[GGA-PBEsol] ordered In0.75Ga0.25P (I-43m) (remark: without LO-TO splitting): highest zone-center phonon = 302 cm⁻¹
[CHGNet 0.3.0 (machine-learned potential)] germanium(II) sulfide, ultrathin sheet, lattice parameters set to GeSe values (remark: without LO-TO splitting): highest zone-center phonon = 210 cm⁻¹
[MACE-MPA-0 (machine-learned potential)] Sn2BiTaO6 (Fm-3m) (remark: without LO-TO splitting): highest zone-center phonon = 798 cm⁻¹
[GGA-PBE] Ni-In compound Ni2In3 (P-3m1), +2% (0001) biaxial strain (remark: without LO-TO splitting): highest zone-center phonon = 207 cm⁻¹
[MACE-MPA-0 (machine-learned potential)] half-Heusler magnesium silver antimonide, +2.4% (001) biaxial strain (remark: without LO-TO splitting): highest zone-center phonon = 161 cm⁻¹
[SevenNet-0 (machine-learned potential)] CoNiGeSi (P4mm) (remark: without LO-TO splitting): highest zone-center phonon = 390 cm⁻¹
[r²SCAN] WSeTe, ultrathin sheet (remark: without LO-TO splitting): highest zone-center phonon = 282 cm⁻¹
[DFT-LDA] Au4InBi (R3), -1.5% uniaxial strain along [0001] (remark: without LO-TO splitting): highest zone-center phonon = 220 cm⁻¹
[PW91] indium mononitride, -0.5% (11-20) biaxial strain (remark: without LO-TO splitting): highest zone-center phonon = 533 cm⁻¹; vs experiment: InN (F-43m): highest zone-centre phonon = 457 cm⁻¹ (film, Raman scattering)
[SevenNet-0 (machine-learned potential)] indium aluminum oxide (InAlO3) (C2/m) (remark: without LO-TO splitting): highest zone-center phonon = 743 cm⁻¹
[GGA-PBE] iron dibromide, ultrathin sheet (remark: without LO-TO splitting): highest zone-center phonon = 237 cm⁻¹
[MACE-MPA-0 (machine-learned potential)] AuBiS2 (P3m1) (remark: without LO-TO splitting): highest zone-center phonon = 185 cm⁻¹